* orthorhombic aluminum tantalum sulfide AlTaS<sub>4</sub> in Cmmm: GGA-PBE atomic volume 20 A^3/atom
* monoclinic Bi<sub>3</sub>Ge<sub>4</sub>ScTe<sub>10</sub> in Pm, +1.5% (001) biaxial strain: r²SCAN atomic volume 33 A^3/atom
* cubic ordered Si<sub>0.125</sub>Ge<sub>0.875</sub> in P-43m: GGA-PBE atomic volume 23 A^3/atom
* rhombohedral CoCuOSe in R3m: GGA-PBEsol atomic volume 14 A^3/atom
* RuCo4Si10 in I4/mmm, -1% biaxial strain in the (001) plane: PET-OMat-S (machine-learned potential) atomic volume 13 A^3/atom
* rock-salt CZr in Fm-3m: r²SCAN atomic volume 13 A^3/atom; vs lab value: volume 12.98 Å³/atom (298 K, diffraction)
* Nb3Ni20B6 in Fm-3m: GGA-PBE atomic volume 10 A^3/atom
* Ga2Al2GeO8 in C2/m, +1% uniaxial strain along [001]: GGA-PBEsol atomic volume 10 A^3/atom
* trigonal Al<sub>2</sub>BNP<sub>2</sub> in P3m1: PBEsol+D3(BJ) atomic volume 14 A^3/atom
* monoclinic zirconium tin platinum sulfide Zr<sub>2</sub>SnPtS<sub>8</sub> in C2/m, -1.2% (100) biaxial strain: GGA-PBE atomic volume 23 A^3/atom
* monoclinic nickel tin antimonide Ni<sub>3</sub>Sn<sub>2</sub>Sb<sub>2</sub> in C2/m, +2% (100) biaxial strain: GGA-PBEsol atomic volume 18 A^3/atom
* tetragonal Cl<sub>2</sub>F<sub>4</sub>K<sub>2</sub>Re in P4/mmm: SevenNet-l3i5 (machine-learned potential) atomic volume 21 A^3/atom